Simulation summary

Fe$_3$Co$_2$Ni$_7$ in P-4m2
functional: r2SCAN
DOS within ~0.4 eV of E$_F$: 0.508 states/eV per atom
spin polarization ratio near the Fermi energy: -47.28 %
largest on-site spin moment: 3.042 μ_B

Pb$_4$Nb$_2$O$_9$ in P-3m1, at 4 GPa
functional: r2SCAN
harmonic mean of the directional hole effective masses: 1.637 m0

ScAg$_2$ in I4/mmm, +1% uniaxial strain along [110]
functional: PBE
mean transverse normal strain: -0.179 %

SnGe$_2$Si$_3$N$_8$ in Pm, +2% uniaxial strain along [010]
functional: PBE
strain energy per atom: 5.244 meV atom⁻¹
σ$_{uniaxial}$ (tensile > 0): 6.956 GPa

2H-SiC, started as wurtzite
functional: PBE
ΔE$_f$: -0.3 eV atom⁻¹
measured: SiC (phase not stated): formation enthalpy -15 kcal/mol (298 K)

Bi$_3$SbS$_3$Te$_3$, two-dimensional structure, +2% biaxial strain in its plane
functional: PBE
remark: doubtful
harmonic mean of the directional hole effective masses: 1.210 m0

Fe$_6$PdNi in P4/mmm
functional: optB88-vdW
DOS within ~0.2 eV of E$_F$: 0.989 states/eV per atom
spin polarization ratio near the Fermi energy: -61.87 %
largest on-site spin moment: 2.644 μ_B

WSn$_2$S$_3$Se$_3$ in P3m1
functional: rev-vdW-DF2
ΔE$_f$: -0.4 eV atom⁻¹

ordered AlSe$_{0.5}$S$_{0.5}$ in P3m1, +4.5% biaxial strain in the (0001) plane
functional: r2SCAN+D3(BJ)
harmonic mean of the directional hole effective masses: 0.564 m0
mean in-plane normal stress in the tension-positive convention: 5.206 GPa

Ni$_2$MnHg in Fm-3m, on the lattice of Ni2MnIn
functional: PET-OMat-S (machine-learned potential)
remark: without LO-TO splitting
highest phonon wavenumber at q = 0 (without LO–TO splitting): 213 cm^-1

IrCoNi$_2$Si$_8$ in R3m, at 6 GPa
functional: PBEsol
lattice parameter a: 3.787 Å
lattice parameter c: 37.62 Å
ρ: 6.327 g/cm3
average nearest-neighbor distance ⟨d$_{NN}$⟩: 2.290 Å
mean distance between the iridium site and the 8 closest atoms: 2.410 Å

monoclinic HfO$_2$, +1.5% biaxial strain in the (001) plane
functional: PBEsol
longest Hf bond length in the first coordination shell: 2.250 Å
strain perpendicular to the (001) plane: -1.311 %

NiTiCl6 in R3, -3% biaxial strain in the (0001) plane
functional: revPBE
largest on-site spin moment: 1.409 μ_B

ordered Si$_{0.5}$Ge$_{2.5}$N$_4$ in Pm, -1.5% biaxial strain in the (001) plane
functional: PBEsol
remark: doubtful
harmonic mean of the directional hole effective masses: 3.439 m0

Mg$_3$Bi$_2$ in Pn-3m
functional: PBE
cell volume per atom: 32 Å³ per atom

ordered Al$_{0.5}$In$_{0.5}$N in Cm, +1.5% biaxial strain in the (001) plane, other dimensions held
functional: PBEsol
softest optical mode frequency at q = 0 (negative if unstable): 95.92 cm^-1

Mg4SSeTe2 in Pm
functional: SevenNet-0 (machine-learned potential)
bulk elastic modulus: 40 GPa

ZnO in P4/nmm
functional: PBE+D3(BJ)
remark: without LO-TO splitting
highest phonon wavenumber at q = 0 (without LO–TO splitting): 555 cm^-1
measured: ZnO (P63mc): highest zone-centre phonon 551.7 cm⁻¹ (single crystal, 10 K, inelastic neutron scattering)

cubic perovskite CsGeBr$_3$
functional: PBEsol
harmonic mean of the directional hole effective masses: 0.038 m0

ordered W$_{0.5}$Mo$_{0.5}$S$_2$ in P-6m2, +1.5% uniaxial strain along [0001]
functional: rev-vdW-DF2
cell volume per atom: 18 Å³ per atom

Sb$_2$STe$_2$ in R3m
functional: GLLB-SC
computed bandgap energy: 0.7 eV

ordered In$_{0.5}$Al$_{0.5}$Sb in P3m1, +1% biaxial strain in the (0001) plane
functional: PET-OMAD-S+D3(BJ) (machine-learned potential)
softest optical mode frequency at q = 0 (negative if unstable): 36.60 cm^-1

CsHgAs$_3$O$_6$ in R3, +2% biaxial strain in the (0001) plane
functional: PET-OMat-S (machine-learned potential)
cell volume per atom: 22 Å³ per atom

CuCl2 in P4/mmm
functional: PBE+D3(BJ)
ΔE$_f$: -0.3 eV atom⁻¹
measured: CuCl2 (C2/m): formation enthalpy -52.3 kcal/mol, or -0.756 eV/atom (298 K)